Computed values

spinel CdY2Se4, applied [110]–[001] shear of +1.5%; DFT-r2SCAN; hole effective mass (harmonic mean over directions): 0.424 m₀; strain energy per atom: 0.520 meV atom⁻¹; shearing stress (τ): 0.384 GPa
Tl2Ga2Se3Te in No. 156, +1.2% strain applied along the [11-20] axis; PBE+D3(BJ); strain averaged over the two transverse directions: -0.367 %
TaW2MoSe8 in No. 25; GFN1-xTB (tight binding); bulk modulus B: 54 GPa
alpha-quartz silica in No. 152; DFT-r2SCAN (remark: doubtful); V/N: 12.7 Å³/atom; vs experiment: volume = 12.56 Å³/atom (diffraction)
selenium in No. 51, (010) plane strained biaxially by +0.75%; PET-OMat-S (machine-learned potential) (remark: doubtful: it relaxed to a cell whose proportions differ from the given one's by over 8%); strain energy per atom: 0.486 meV atom⁻¹; average of the two in-plane principal stresses (tension taken as positive): 0.326 GPa
body-centered tetragonal tin in No. 139, -1.2% strain applied along the [100] axis; DFT-PBEsol; V/N: 26.2 Å³/atom; vs experiment: unstrained Sn (I4/mmm): volume = 29.51 Å³/atom (diffraction)
Pb2LaNbO6 in No. 12, at the lattice parameters of Ba2LaNbO6; DFT-PBE; computed smallest direct gap: 2.076 eV
Li8HfO6 in No. 148, (0001) plane strained biaxially by +3%; DFT-PBEsol; out-of-plane strain ε_⊥ for the (0001) orientation: -1.731 %
WMo3SSe7, 2D slab; GFN1-xTB (tight binding); computed electronic band gap: 1.48 eV
PdNi3Ge4 in No. 11; DFT-PBE; unit-cell edge length a: 5.977 Å; lattice parameter b: 3.492 Å; unit-cell parameter c: 11.10 Å; mass per unit volume: 8.214 g/cc; mean nearest-neighbour (NN) spacing: 2.395 Å; conventional unit-cell parameter β: 90.22 °
MgCd2HgTe4 in No. 8, +2.4% strain applied along the [001] axis; DFT-PBEsol; computed electronic band gap: 0.63 eV
alpha-silicon nitride in No. 159, (0001) plane strained biaxially by -3%; GFN1-xTB (tight binding); V/N: 11.0 Å³/atom; vs experiment: unstrained Si3N4 (P31c): volume = 10.49 Å³/atom (diffraction)
titanium orthosilicate in No. 4, at the lattice parameters of SiGeO4; DFT-PBEsol (remark: doubtful); hole effective mass (harmonic mean over directions): 2.832 m₀
CsEuGa4H4 in No. 10; PET-OMat-S (machine-learned potential); bulk modulus B: 31 GPa
YSc5N6 in P-3m1; DFT-PBEsol; electronic DOS in a window of about ±0.4 eV centered on the Fermi energy: 0.044 states/eV per atom
BaMnSTe in No. 25; PET-OMat-S (machine-learned potential); V/N: 30.4 Å³/atom
PbGeTi2O6 in No. 123, at 20 GPa; DFT (LDA); hole effective mass (harmonic mean over directions): 0.370 m₀
VW3Ge2Si6 in No. 8; DFT-PBE (remark: doubtful: it includes the strain energy of another functional's geometry); E_form: -0.24 eV atom⁻¹
Ruddlesden-Popper Sr2ZrO4 in I4/mmm; SevenNet-0 (machine-learned potential); V/N: 16.0 Å³/atom
HgZrNSb in P3m1, on the lattice of HgTiNSb; DFT-PBEsol; mean magnitude of the group velocity on the Fermi surface: 2.756 10⁵ m/s
TiSnSi2O8 in No. 71, at the lattice parameters of SnGeSi2O8; DFT-PBE (remark: doubtful); CBM effective mass: 1.66 m₀
Cd3F2Br4 in No. 139; DFT (LDA); computed electronic band gap: 1.60 eV
Mg3ZnO4 in No. 65, (001) biaxial strain, ε_∥ = -3%, ε_⊥ = 0; rigid-ion Morse (force field); lowest zone-center optical phonon frequency (negative if imaginary): 195.1 1/cm
tetragonal calcium titanate perovskite; DFT (LDA); ε_s: 195.9; vs experiment: CaTiO3 (Pnma): static permittivity = 165 (293 K, approximate value)